Calculated properties

| Formula | Space group | System | Method | Calculated E$_g$^dir [eV] | lab value |
|---|---|---|---|---|---|
| Al7P2AsSb4 | R3m | on the lattice of Ga7P2AsSb4 | DFT-HSE06 | 1.045 | - |
| HfSnPtSe$_6$ | R3, no. 146 | external pressure of 4 GPa | HSE06+D3 | 1.633 | - |
| ordered CdSe$_{0.2}$Te$_{0.8}$ | I$\bar{4}$, no. 82 | - | HSE06@PBE | 1.380 | CdSe0.2Te0.8 (alloy, F-43m): band gap = 1.43 eV (photoluminescence) |
| Se$_2$S | P1, no. 1 | - | HSE06+D3 | 2.491 | - |